Calculated properties

formula & space group & system & functional & volume [Å^3/atom] & experiment \\
\hline
Au3InSb2 & Cmcm & - & CHGNet 0.3.0 (machine-learned potential) & 24 & - \\
Y4PtTe3 & Cmmm & - & DFT (r2SCAN) & 29 & - \\
orthorhombic CoNi$_{3}$Se$_{2}$S$_{2}$ & Cmm2 & - & DFT (PBEsol) & 17 & - \\
monoclinic C$_{6}$N$_{6}$O$_{3}$ & P2$_{1}$/c & pressurized to 6 GPa & r²SCAN+D3(BJ) & 10 & C6N6O3 (P21/c) at ambient pressure: volume 13.90 Å³/atom (293 K, diffraction) \\
trigonal In$_{3}$Al$_{3}$N$_{4}$As$_{2}$ & P3m1 & - & DFT (r2SCAN) & 17 & - \\
tetragonal lanthanum gallium oxide (La$_{2}$GaO$_{2}$) & I4/mmm & - & DFT (r2SCAN) & 23 & - \\
tetragonal HgMoIr$_{2}$ intermetallic & P4/mmm & - & DFT (PBEsol) & 16 & - \\
rhombohedral indium selenide (In$_{3}$Se$_{4}$) & R-3m & pressurized to 2 GPa & rVV10 & 25 & - \\